DFT results

Q: What does AM05 give for antiperovskite Ni₃CdN ((001)-plane biaxial strain: +2%)?
A: The volume is 11.2 Å^3/atom.
In the lab, unstrained Ni3CdN (Pm-3m) shows a volume of 11.40 Å³/atom (diffraction).

Q: What does PET-OMat-S (machine-learned potential) give for calcium difluoride (space group Fm-3m)?
A: The volume is 14.0 Å^3/atom.
As measured, CaF2 (Fm-3m) has a volume of 13.59 Å³/atom (298 K, diffraction).

Task: estimate the r2SCAN meta-GGA result for NbRu₂Ir (space group P4/mmm).
Answer: volume 14.6 Å^3/atom

Task: estimate the TPSS result for MgAgSn (space group F-43m).
Answer: volume 22.9 Å^3/atom

Task: estimate the r2SCAN meta-GGA result for TaTiC2 (space group P4/mmm) (1 + 1 superlattice).
Answer: volume 10.7 Å^3/atom

Q: What does EAM (force field) give for WMo (space group Cmmm)?
A: The volume is 15.8 Å^3/atom.

Task: estimate the PBEsol+D3(BJ) result for AlBAs₂ (space group R3m) ((0001)-plane biaxial strain: -0.8%).
Answer: volume 17.5 Å^3/atom

Q: What does r2SCAN meta-GGA give for potassium calcium trifluoride fluoroperovskite (space group Pm-3m)?
A: The volume is 17.3 Å^3/atom.

Q: What does DFT (PBEsol) give for GaAlN₂ (space group P3m1) ((0001)-plane biaxial strain: +3%)?
A: The volume is 11.4 Å^3/atom.

Q: What does r2SCAN meta-GGA give for C54 titanium disilicide (space group Fddd)?
A: The volume is 14.0 Å^3/atom.
Experimentally, it has a volume of 14.14 Å³/atom (diffraction).

Task: estimate the DFT (PBE) result for TaAgCo₂ (space group P4/mmm).
Answer: volume 13.7 Å^3/atom

Task: estimate the DFT (PBE) result for VWGe₄ (space group P4/mmm).
Answer: volume 15.1 Å^3/atom

Task: estimate the DFT-LDA result for Mg₆Sb₃As (space group Cm).
Answer: volume 23.8 Å^3/atom

Q: What does DFT (PBEsol) give for Be₂Ge (space group Fm-3m)?
A: The volume is 12.6 Å^3/atom.

Task: estimate the r2SCAN meta-GGA result for β-LiAl (space group Fd-3m) (-2% uniaxial strain along [110]).
Answer: volume 15.7 Å^3/atom

Q: What does DFT (PBEsol) give for delafossite ScCuO₂ (space group R-3m) ((10-10)-plane biaxial strain: +2%)?
A: The volume is 12.9 Å^3/atom.
Experiment gives unstrained ScCuO2 (R-3m) a volume of 12.75 Å³/atom (diffraction).